Crystal & Space group & System & Method & Remark & Result & measured \\
\hline
Ti$_{6}$O & P$\bar{3}$1m & +2% biaxial strain in the (11-20) plane, other dimensions held & r2SCAN & without LO-TO splitting & highest-frequency Γ mode without LO–TO splitting 479 cm^-1 & - \\
monoclinic Al$_{2}$GaInSb$_{4}$ & Cm & - & PET-OMAD-S (machine-learned potential) & - & average volume per atom 30.2 A^3/atom & - \\
LiAu2BiCl6 & R-3 & - & CAM-B3LYP & - & computed energy band gap 6.27 eV & - \\
TiSi$_{3}$C$_{4}$ & Amm2 & +2.25% uniaxial strain along [010], other dimensions held & WC & - & computed E$_{g}$^dir 1.486 eV & - \\
InB$_{4}$P$_{5}$ & Imm2 & - & SevenNet-0 (machine-learned potential) & - & Debye temperature derived from elastic moduli 471.8 K & - \\
La6AsP3 & Cm & - & r2SCAN & - & mean density of states in a window of roughly ±0.4 eV centred on E$_{F}$ 0.760 states/eV per atom; ω$_{max}$(Γ) of the simulation cell 265.7 cm^-1; mixing enthalpy with respect to P$\bar{3}$m1 La$_{3}$P$_{2}$ and P$\bar{3}$m1 La$_{3}$As$_{2}$ 1.801 meV/atom & - \\
MgCd3S4 & C2/m & - & r2SCAN & without LO-TO splitting & highest-frequency Γ mode without LO–TO splitting 286 cm^-1 & - \\
ordered Sn$_{0.25}$Ge$_{0.75}$S$_{2}$ & C2/m & - & DD-RSH-CAM+SOC & - & computed energy band gap 1.63 eV & - \\
AgCdSeF & P4/nmm & - & r2SCAN & - & density 7.476 g/cm³; average nearest-neighbor distance 2.570 Å; unit cell dimension a 3.902 Å; cell length c 9.286 Å; average distance from the Cd site to its 4 nearest neighbors 2.361 Å & - \\
ZrVI$_{6}$ & P$\bar{3}$1m & at 4 GPa & LDA & not the ground state & net spin moment 0.31 μ_B/atom & - \\
1T-TaS$_{2}$ & - & +2.4% biaxial strain in the (0001) plane & LDA & - & average volume per atom 18.6 A^3/atom & unstrained TaS2 (Fmm2): volume = 35.06 Å³/atom (diffraction) \\
Cd$_{2}$AgSn & F$\bar{4}$3m & - & LDA & - & lowest Γ-point phonon frequency excluding acoustic modes (imaginary reported as negative) 58.39 cm^-1 & - \\
TiPdCuIn & F$\bar{4}$3m & - & AM05 & - & average volume per atom 15.4 A^3/atom & - \\
ZrSSe & P3m1 & +1% biaxial strain in the (0001) plane & HSE12s & - & computed energy band gap 1.42 eV & ZrSSe (P-3m1): band gap = 1.46 eV (single crystal, n-type, approximate) \\
InAlBP$_{3}$ & P3m1 & on the lattice of InAlBAs3 & MACE-MPA-0 (machine-learned potential) & without LO-TO splitting & highest-frequency Γ mode without LO–TO splitting 530 cm^-1 & - \\
Nb3In & Pm-3n & +1% biaxial strain in the (110) plane, other dimensions held & LDA (VWN) & - & mean density of states in a window of roughly ±0.2 eV centred on E$_{F}$ 1.648 states/eV per atom & - \\
AgBC4PN3 & R3m & - & r2SCAN & doubtful: the cell and its end members may not have kept one structure & mixing enthalpy with respect to P$\bar{4}$3m AgBC$_{4}$N$_{4}$ and P$\bar{4}$3m AgBC$_{4}$P$_{4}$ -27.91 meV/atom & - \\
KLu2TaO6 & C2/m & - & r2SCAN & - & ε(0) 15.8 & - \\
Cs$_{3}$TeO$_{4}$F & P$\bar{4}$3m & +3% biaxial strain in the (111) plane & SevenNet-l3i5+D3(BJ) (machine-learned potential) & - & strain energy per atom 5.544 meV/atom; average in-plane normal stress (+ tensile, − compressive) 1.030 GPa & - \\
Sc2ZnAl & P4/mmm & +2% biaxial strain in the (110) plane & r2SCAN & - & mean density of states in a window of roughly ±0.2 eV centred on E$_{F}$ 0.591 states/eV per atom; ⟨v$_{F}$⟩ 3.839 10⁵ m/s; strain energy per atom 8.880 meV/atom; average in-plane normal stress (+ tensile, − compressive) 3.557 GPa & - \\
PdMn7 & Fm-3m & - & LDA & doubtful & average volume per atom 10.6 A^3/atom & - \\
K3VS2Se2 & Cmm2 & - & HSE06 & - & computed energy band gap 2.83 eV & - \\
Ba$_{2}$SeS$_{2}$ & C2/m & - & r2SCAN & - & computed E$_{g}$^dir 1.969 eV & - \\
CsCl-type PdCu & - & at 12 GPa & PET-OMAD-S (machine-learned potential) & - & average volume per atom 12.2 A^3/atom & PdCu (Pm-3m) at ambient pressure: volume = 13.34 Å³/atom (diffraction) \\